With DFT-PBE, we obtain for InNbO4 (Cmmm) (+3.6% biaxial strain in the (010) plane, other dimensions held) a calculated band gap of 1.81 eV. Calculations on lanthanum metal (La) (Im3̄m) (pressurized to 1 GPa) with SCAN yield an average volume per atom of 36.8 A^3/atom. Measurements on La (Fm-3m) at ambient pressure find a volume of 37.13 Å³/atom (diffraction). Calculations on silver aluminum disulfide (AgAlS₂) (P3m1) (uniaxial [11̄00] strain of +2%, laterally clamped) with GW (G0W0 from PBE) yield a calculated smallest direct gap of 2.872 eV. Measurements on AgAlS2 (I-42d) find a band gap of 3.19 eV (the energy of the direct band-edge exciton, at 300 K, by thermoreflectance spectroscopy, on a single crystal). With DFT-PBE, we obtain for SnSiO₄ (Cmmm) (-0.5% strain applied along the [001] axis) a low-frequency dielectric constant of 13.7. Calculations on Zn₂SeTe (P3m1) with HSE06@PBE yield a calculated smallest direct gap of 1.364 eV. As measured, ZnSe0.5Te0.5 (alloy, F-43m) has a band gap of 2.12 eV. Calculations on GaAuHf (P6̄m2) (+3% (0001) biaxial strain) with DFT-PBE yield an ε_⊥ (normal to the (0001) plane) of -2.367 %. With DFT-PBE, we obtain for Ni₂CoFeB₄ (Pmm2) (+1.5% shear, axes [100] and [010]) a density of states N(E) averaged over approximately E_F ± 0.2 eV of 0.451 states/eV per atom, a spin polarisation of the electronic states near the Fermi level of 3.02 %, a max. atomic spin moment m_s of 1.224 Bohr magnetons, a total energy per atom referenced to zero strain of 0.842 meV atom⁻¹ and a σ_shear of 2.253 GPa. Calculations on NaLiNb2O6 (R3) with DFT-PBEsol yield a CBM effective mass of 1.20 m0.